DFT results

Crystal, Symmetry, System, Method, Result, lab value
dolomite-type MgB₂SnO₆, -, -, r²SCAN, unit-cell parameter a 4.717 Å; cell parameter along the c axis 14.91 Å, "a = 4.707, c = 14.93 Å (diffraction)"
Ge₂Si₃, "C2/m, #12", -, PBEsol, unit-cell parameter a 20.32 Å; b-axis lattice constant 3.914 Å; cell parameter along the c axis 5.529 Å; density ρ 3.602 g cm⁻³; mean nearest-neighbor separation 2.376 Å; conventional unit cell angle β 105.7 deg, -
GaAlP2, P3m1, -, PBEsol, unit-cell parameter a 3.847 Å; cell parameter along the c axis 6.334 Å, -
ZrSnS₄, -, sheet, PBEsol, unit-cell parameter a 3.626 Å; b-axis lattice constant 6.371 Å; mean nearest-neighbor separation 2.545 Å; thickness t measured between outermost atomic centres 2.930 Å; average distance from Zr to its 6 nearest neighbors 2.564 Å, -
tetragonal lead titanium oxide, -, -, PBEsol, unit-cell parameter a 3.871 Å; cell parameter along the c axis 4.232 Å, "a = 3.896, c = 4.136 Å (tetragonal perovskite type)"
Ti₆CN₅, "P1̄, #2", "N-site O (site 1 of 3), substituted fraction x = 1/10", r²SCAN, unit-cell parameter a 3.008 Å; b-axis lattice constant 5.207 Å; cell parameter along the c axis 7.956 Å; average of the 6 shortest interatomic distances from the doping site 2.195 Å; lattice volume change on a per-atom basis 0.285 %, -
GaLu₂Mg, "Fm3̄m, #225", -, PBEsol, unit-cell parameter a 7.046 Å; density ρ 8.431 g cm⁻³; mean nearest-neighbor separation 3.051 Å; minimum nearest-neighbour distance 3.051 Å, -
ZnBe₃O₄, "Amm2, #38", -, PBE, unit-cell parameter a 2.799 Å; b-axis lattice constant 6.794 Å; cell parameter along the c axis 7.273 Å; density ρ 3.756 g cm⁻³; mean nearest-neighbor separation 1.669 Å; minimum nearest-neighbour distance 1.592 Å, -
cesium hexaiodotellurate, "Fm3̄m, #225", "Te-site Se, substituted fraction x = 1/4", r²SCAN, unit-cell parameter a 11.84 Å; average of the 6 shortest interatomic distances from the doping site 2.832 Å; lattice volume change on a per-atom basis -1.397 %, -
palladium silicide, "P31m, #157", "Pd-site Ag (4-fold site), substituted fraction x = 1/18", PBEsol, unit-cell parameter a 6.504 Å; cell parameter along the c axis 3.434 Å; average of the 4 shortest interatomic distances from the doping site 2.526 Å; lattice volume change on a per-atom basis 0.652 %, -
wurtzite ZnS, P63mc, "P substituting for S, 12.5% P", PBE, unit-cell parameter a 3.832 Å; cell parameter along the c axis 6.360 Å; average of the 4 shortest interatomic distances from the doping site 2.334 Å; lattice volume change on a per-atom basis 0.203 %, -
cristobalite-like boron phosphate, -, "B-site Ge, substituted fraction x = 1/5", r²SCAN, unit-cell parameter a 4.501 Å; cell parameter along the c axis 6.830 Å; average of the 4 shortest interatomic distances from the doping site 1.904 Å; lattice volume change on a per-atom basis 9.562 %, -